When L12 Fe3Ge (-3% uniaxial strain along [111], other dimensions held) is calculated with DFT-PBEsol, the D(E) averaged from about 0.2 eV below to about 0.2 eV above EF is 0.820 states/eV per atom, the avg. Fermi velocity vF is 2.215 10⁵ m/s, the spin polarisation near the Fermi level is -56.39 %, the largest local magnetic moment (spin contribution) is 2.098 Bohr magnetons and the uniaxial stress (+ tensile, − compressive) is -12.20 GPa. In the lab, unstrained Fe3Ge (Pm-3m) shows an ordered moment of 2.2 μB (for Fe, by magnetisation measurements).